First-principles data

In experiments on unstrained AlSb (F-43m), the highest zone-centre phonon is 319 cm⁻¹ (infrared reststrahlen reflectivity). Within DFT-PBE, wurtzite AlSb in P63mc (-1.2% biaxial strain in the (11-20) plane) (remark: without LO-TO splitting) is found to have a highest phonon wavenumber at q = 0 (without LO–TO splitting) of 319 1/cm.

Within DFT-r2SCAN, D022 Pd₃In (initial structure: I4/mmm, variant 2) is found to have a polycrystalline shear wave velocity of 2.062 km s⁻¹ and a Debye temperature from elastic wave velocities of 274.6 K.

Within DFT-r2SCAN, orthorhombic GeSi₂O₆ in C222, no. 21 (+1% axial strain in the [001] direction) is found to have a V/N of 14.5 Å3/atom.

Within DFT (LDA), a free-standing 2D crystal of PtO₂ is found to have a calculated energy band gap of 1.68 eV.

Within SCAN, rhombohedral InAlSe₃ in R32, no. 155 is found to have a calculated energy band gap of 0.64 eV.

Within HSE06@PBE, cubic Cs₂MoNaF₆ in Fm3̄m, no. 225 is found to have a maximum local spin moment of 2.460 μB.

ScCoSi in Pnma was studied in DFT-PBEsol (remark: doubtful: the average over energy may be far from the value at the Fermi level itself, and can even change the other way), where its average DOS within approximately ±0.4 eV of the Fermi level equals 0.562 states/eV per atom.

rhombohedral TaCoAl₄ in R3̄m, no. 166 was studied in DFT-PBE, where its V/N equals 16.8 Å3/atom.

rhombohedral ZnSnN₂ in R3m, no. 160 (under biaxial strain of +2.25% in the (112̄0) plane, other dimensions fixed) was studied in SevenNet-0 (machine-learned potential), where its E_strain equals 12.74 meV atom⁻¹ and its average of the two in-plane principal stresses (tension taken as positive) equals 6.085 GPa.

In experiments on GaAs (F-43m), the highest zone-centre phonon is 269.1 cm⁻¹ (polycrystal, 295 K, micro-Raman). Within PET-OMat-S (machine-learned potential), zinc-blende GaAs in F-43m (remark: without LO-TO splitting) is found to have a highest phonon wavenumber at q = 0 (without LO–TO splitting) of 252 1/cm.

In experiments on unstrained YAl2Si2 (CaAl2Si2 type, P-3m1), the band gap is 0 eV (a metal, no gap). Within DFT-r2SCAN, YAl2Si2 in P-3m1 (+2.4% uniaxial strain along [1-100], other dimensions held) is found to have a calculated energy band gap of 0.00 eV.

Within PET-OMat-S (machine-learned potential), PbCdSeTe in R3m is found to have an isotropic shear modulus μ (Hill approximation) of 15.58 GPa, a polycrystalline Young's modulus (Hill) of 41.94 GPa, a second-order elastic constant C11 of 67.89 GPa, a second-order elastic constant C12 of 36.16 GPa, a second-order elastic constant C13 of 34.46 GPa and a second-order elastic constant C33 of 63.04 GPa.

Sn2C in I41/amd was studied in PBE+D3(BJ), where its average DOS within approximately ±0.2 eV of the Fermi level equals 0.341 states/eV per atom.

rhombohedral RbLiTa₂O₆ in R32, no. 155 was studied in DFT-PBEsol, where its mass density equals 7.386 g/cm³, its mean NN distance equals 2.106 angstrom, its unit-cell parameter a equals 5.570 angstrom, its c-axis lattice parameter equals 13.82 angstrom and its mean Rb-site bond distance (CN = 12) equals 2.807 angstrom.

Within DFT-r2SCAN, tetragonal InRuSn₄ in I4/mcm, no. 140 is found to have an average DOS within approximately ±0.4 eV of the Fermi level of 0.492 states/eV per atom, an isotropic shear modulus μ (Hill approximation) of 17.24 GPa, a polycrystalline Young's modulus (Hill) of 47.98 GPa, a second-order elastic constant C11 of 122.8 GPa, a second-order elastic constant C12 of 41.38 GPa and a second-order elastic constant C13 of 52.53 GPa.

Within DFT-r2SCAN, cubic Li₃Bi (-1.5% axial strain in the [111] direction) is found to have a min. optical phonon freq. at Γ (imag. as negative) of 156.3 1/cm.

orthorhombic La₂AuGe₃Si₃ in Amm2, no. 38 (1 GPa) was studied in DFT-PBEsol, where its average DOS within approximately ±0.2 eV of the Fermi level equals 0.266 states/eV per atom.

Within DFT (LDA), orthorhombic Fe₂PtCo in Pmmm, no. 47 (remark: doubtful) is found to have a V/N of 11.5 Å3/atom.

trigonal Fe₃MnPtNi in P3m1, no. 156 was studied in DFT-PBE, where its magnetic moment equals 1.65 μB per atom.

CsLaNF in R3m (+3% uniaxial strain along [11-20], other dimensions held) was studied in PBE+D3(BJ), where its calculated direct gap E_g,dir equals 1.670 eV.

In the lab, Ti (P63/mmc) shows a bulk modulus of 104 GPa (293 K). Ti in Fm-3m was studied in LAK, where its bulk modulus K equals 108 GPa.

Within DFT (LDA), orthorhombic Ge₂SeTe in Pmn2₁, no. 31 (+3.38% shear, axes [001] and [010]) is found to have an electron effective mass m* of 0.31 m₀.

famatinite-type Cu₃AsSe₄ (under biaxial strain of +2% in the (001) plane, other dimensions fixed) was studied in DFT-r2SCAN, where its average DOS within approximately ±0.2 eV of the Fermi level equals 0.303 states/eV per atom, its E_strain equals 7.121 meV atom⁻¹ and its average of the two in-plane principal stresses (tension taken as positive) equals 2.673 GPa.

Within MACE-MPA-0 (machine-learned potential), monoclinic Hf₂TiTaN₄ in P2/m, no. 10 is found to have an isotropic shear modulus μ (Hill approximation) of 114.3 GPa, a polycrystalline Young's modulus (Hill) of 302.0 GPa, a Voigt-Reuss-Hill Poisson ratio ν_VRH of 0.321, a longitudinal sound speed in the polycrystalline material of 5.969 km s⁻¹, a polycrystalline shear wave velocity of 3.064 km s⁻¹ and a Debye temperature from elastic wave velocities of 460.2 K.

Within rev-vdW-DF2, tetragonal Fe₃CoTe₄ in P4̄m2, no. 115 ((001) biaxial strain, ε = +3%) is found to have an average DOS within approximately ±0.2 eV of the Fermi level of 0.767 states/eV per atom, a spin polarization ratio near the Fermi energy of 11.79 %, a maximum local spin moment of 2.097 μB, an E_strain of 11.90 meV atom⁻¹ and an average of the two in-plane principal stresses (tension taken as positive) of 2.989 GPa.

Within MACE-MPA-0 (machine-learned potential), trigonal Cd₄S₃Te in P3m1, no. 156 is found to have a min. optical phonon freq. at Γ (imag. as negative) of 25.86 1/cm.

Within DFT (LDA), GeSb2S4 in I-4m2 is found to have an enthalpy of formation of -0.28 eV per atom.

Within DFT-PBE, monoclinic HfZr₃O₈ in C2/m, no. 12 (16 GPa) is found to have a calculated direct gap E_g,dir of 3.899 eV.

PdNi in P-3m1 (-3% biaxial strain in the (0001) plane) was studied in DFT-PBEsol, where its calculated energy band gap equals 0.00 eV.

Within vdW-DF-cx, Li2TaNbO6 in R3 (-3% uniaxial strain along [0001]) is found to have a calculated energy band gap of 3.57 eV.

Within DFT (LDA), a free-standing 2D crystal of SnSSe is found to have a calculated direct gap E_g,dir of 1.392 eV.

Within rVV10, a sheet of PbSe (-1% uniaxial strain in its plane, at right angles to a shortest lattice vector) is found to have a calculated direct gap E_g,dir of 1.182 eV.